Calculated properties

CdZn2O3 (space group I-4m2); PBEsol; V/N 13.2 Å³ per atom
Cd3ZnSe2Te2 (space group P3m1), [0001] axis strained uniaxially by -4.5%; r2SCAN; strain energy 12.16 meV per atom; longitudinal stress in uniaxial tension (+) or compression (−) -2.693 GPa
Mo2Cr2CN3 (space group P-3m1); r2SCAN (remark: doubtful: it includes the strain energy of another functional's geometry); configurational energy (P3m1 ordering taken as zero) 0.160 meV per atom
Pb6SeTe5 (space group P-3m1), +2% uniaxial deformation along [11-20], cell otherwise fixed; r2SCAN (remark: doubtful); mh* (harmonic average over directions) 0.136 m0
Al4P3Sb (space group Cm); PBEsol (remark: doubtful); effective mass of electrons 0.32 m0
SiC (space group Pmma); PET-OMat-S (machine-learned potential) (remark: doubtful: it relaxed to a cell whose proportions differ from the given one's by over 8%); V/N 10.8 Å³ per atom; vs measured: SiC (R3m): volume 10.33 Å³/atom (diffraction)
HfTiO4 (space group R-3m); PBE; V/N 10.2 Å³ per atom
Sb2MnFeO6 (space group R3), [0001] axis strained uniaxially by +3%; PBEsol; cell parameter a 5.517 angstrom; length of lattice vector c 14.05 angstrom; calculated density 6.056 g/cc; ⟨dNN⟩ 1.949 angstrom; shortest bond length from Mn to its first coordination sphere 1.903 angstrom; maximum first-shell bond length around manganese 2.032 angstrom
tetragonal ZrO2, -2.25% uniaxial deformation along [110], cell otherwise fixed; GW (G0W0@PBE); calculated smallest direct gap 5.635 eV; vs measured: ZrO2 (tetragonal, P42/nmc): smallest direct gap 5.87 eV (film, nanostructure, 5 nm layers in Al2O3 nanolaminate, Al2O3 absorption subtracted, optical transmission and reflection)
AgCuCl2 (space group R3m), under 3 GPa; PBE (remark: without LO-TO splitting); highest Γ-point phonon frequency 277 cm-1
ahrensite (Fe2SiO4), (001) biaxial strain, ε = -3%; PET-OMat-S (machine-learned potential); V/N 10.0 Å³ per atom; vs measured: unstrained Fe2SiO4 (Fd-3m): volume 9.98 Å³/atom (296 K, diffraction)
Fe2Co3Ag3 (space group P4mm), [100] axis strained uniaxially by +2.4%; EAM (force field); V/N 13.8 Å³ per atom
MgZnO2 (space group P-3m1), -2.4% uniaxial strain along [11-20]; PBEsol; mh* (harmonic average over directions) 1.199 m0; strain energy 4.480 meV per atom; longitudinal stress in uniaxial tension (+) or compression (−) -6.422 GPa
Cd2SSe (space group P3m1), +2.25% (0001) biaxial strain, out-of-plane dimension fixed; PBEsol (remark: without LO-TO splitting); highest Γ-point phonon frequency 247 cm-1
Ni2SbBr (space group P-6m2); PBE; V/N 18.4 Å³ per atom
WN2 (space group P-6m2), +1% uniaxial strain along [1-100]; SevenNet-0 (machine-learned potential); strain energy 0.589 meV per atom; longitudinal stress in uniaxial tension (+) or compression (−) 1.960 GPa
LaGaO3 (space group Imma), (010) biaxial strain, ε = +0.75%; r2SCAN+D4; strain energy 1.374 meV per atom; ⟨σ∥⟩ (tension positive) 2.479 GPa
Al3P2Sb (space group P3m1); PET-MAD-S 1.6 (machine-learned potential); enthalpy of formation -0.50 eV per atom
SiGe (space group P63/mmc); LDA; mean density of states in a window of roughly ±0.2 eV centred on EF 0.364 states/eV per atom; isotropic shear modulus μ (Hill approximation) 30.48 GPa; polycrystalline Young's modulus (Hill) 81.74 GPa; energy relative to the R-3m phase 274.6 meV per atom
Y2Ni2BiSb (space group R3m), (0001) biaxial strain, ε = +3%; PBEsol; cell parameter a 4.609 angstrom; length of lattice vector c 21.48 angstrom; calculated density 7.892 g/cc; ⟨dNN⟩ 2.682 angstrom; shortest bond length from Y to its first coordination sphere 2.655 angstrom; maximum first-shell bond length around yttrium 3.241 angstrom
Na3AgS2 (space group Ibam), +1% biaxial strain in the (001) plane, other dimensions held; HSE06@PBE; calculated electronic band gap 3.24 eV
Pb3CdS4 (space group R-3m), (0001) biaxial strain, ε = +2%; PBE; effective mass of electrons 0.19 m0
CsAlO2 (space group Fd-3m), (001) biaxial strain, ε = +2%; PBEsol; V/N 17.0 Å³ per atom; vs measured: unstrained CsAlO2 (Fd-3m): volume 16.60 Å³/atom (diffraction)
In2Ga2SeTe3 (space group Fmm2), +3% (100) biaxial strain, out-of-plane dimension fixed; r2SCAN+rVV10; effective mass of electrons 0.21 m0
Cd7S6Se (space group R3m), (0001) biaxial strain, ε = -1%; PBE; out-of-plane strain normal to (0001) 0.836 %
In3Ga2P2As3 (space group R3m), (0001) biaxial strain, ε = +0.5%; r2SCAN+rVV10; strain energy 0.541 meV per atom; ⟨σ∥⟩ (tension positive) 0.697 GPa
FePtNi2 (space group Pmma), +2.4% uniaxial deformation along [100], cell otherwise fixed; RPBE; mean density of states in a window of roughly ±0.2 eV centred on EF 0.723 states/eV per atom; DOS spin polarization near EF -56.05 %; largest local spin magnetic moment μ_spin 3.023 μB
In2SeS, sheet, +4% uniaxial strain in its plane, at right angles to a shortest lattice vector; PBE0@PBE; ionization energy 6.89 eV
Ni3Al (space group Fm-3m), under 6 GPa; MACE-MPA-0 (machine-learned potential) (remark: without LO-TO splitting); highest Γ-point phonon frequency 323 cm-1
Ag3Hg3Sn2 (space group Pmm2); PBE; enthalpy of formation 0.09 eV per atom
In2GaAlAs4 (space group Pmm2), (100) biaxial strain, ε = -2.4%; PET-MAD-S 1.6 (machine-learned potential); V/N 24.7 Å³ per atom
Hf4Ga3Al (space group Pmmm); MACE-MPA-0 (machine-learned potential); enthalpy of formation -0.39 eV per atom